At the r2SCAN+rVV10 level, InCrBr₃ [P2₁/c] shows a largest atomic spin magnetic moment of 3.785 μ_B. At the GGA-PBE level, Ti3Co2Si3 [P63/mcm] shows a largest atomic spin magnetic moment of 0.000 μ_B. At the HSE level, CrI₂ [P2₁] shows a largest atomic spin magnetic moment of 3.814 μ_B. Measurements on CrI2 (Cmc21) find an ordered moment of 2.95 μB (for Cr, 8 K, time-of-flight neutron powder diffraction). According to HSE, Sr₂TiMnO₆ [P4/mmm] (at p = 8 GPa) (remark: not the ground state) has a largest atomic spin magnetic moment of 2.738 μ_B. According to PBE+U, Li₂AgVO₃ [P4₂/mnm] has a largest atomic spin magnetic moment of 1.450 μ_B. According to TASK, K₂NiO₂ [I4/mmm] (biaxially strained by -3.6% in the (001) plane, cell otherwise fixed) has a largest atomic spin magnetic moment of 1.425 μ_B. At the PBE+U level, CaCrSi2O7 [Cmcm] shows a largest atomic spin magnetic moment of 2.130 μ_B. According to LAK, rhodochrosite (MnCO₃) [R3̄c] (biaxially strained by -3% in the (0001) plane) has a largest atomic spin magnetic moment of 4.556 μ_B. In the lab, unstrained MnCO3 (calcite, R-3c) shows an ordered moment of 5 μB (for Mn). At the GGA-PBE level, Cu₂CoSnS₄ [Fmm2] shows a largest atomic spin magnetic moment of 2.071 μ_B. At the PBE+U level, Eu₂Mn₂CoSi₅ [Ibam] shows a largest atomic spin magnetic moment of 6.650 μ_B. At the HSE level, a nanosheet of ordered TiCl₁.₅Br₁.₅ shows a largest atomic spin magnetic moment of 0.906 μ_B. At the GGA-PBEsol level, MnTe [P6₃/mmc] (biaxially strained by +1.2% in the (0001) plane) shows a largest atomic spin magnetic moment of 3.914 μ_B, an E(ε) − E(0) of 1.435 meV per atom and an average of the two in-plane principal stresses (tension taken as positive) of 0.938 GPa. In experiments on unstrained MnTe (NiAs type, P63/mmc), the ordered moment is 5 μB (for Mn). According to GGA-PBEsol, CrN [I4/mmm] (at 5 GPa) has a largest atomic spin magnetic moment of 2.076 μ_B. Experimentally, CrN (orthorhombic antiferromagnetic, Pnma) at ambient pressure has an ordered moment of 2.36 μB (for Cr, neutron diffraction). According to r²SCAN, CaMnF₄ [I4/mcm] (biaxially strained by +1.2% in the (001) plane) has a largest atomic spin magnetic moment of 4.212 μ_B. At the PBE+U level, Rb₄VO₄ [P1̄] shows a largest atomic spin magnetic moment of 0.960 μ_B. According to GGA-PBEsol, MnFeCr₄S₈ [F4̄3m] (remark: not the ground state) has a largest atomic spin magnetic moment of 3.931 μ_B.